First-principles data

Within GGA-PBEsol, LuCo2Ge2 (I4/mmm) (ε_[001] = -3%, uniaxial) is found to have a wavenumber of the lowest-lying optical phonon at the Brillouin zone centre (negative if imaginary) of 110.8 cm^-1.
BaHfN2 (I-42d) (on the lattice of BaTiN2) was studied in M05-2X, where its theoretical min. direct gap equals 6.057 eV. As measured, unstrained BaHfN2 (P4/nmm) has a smallest direct gap of 2.18 eV (298 K, diffuse reflectance).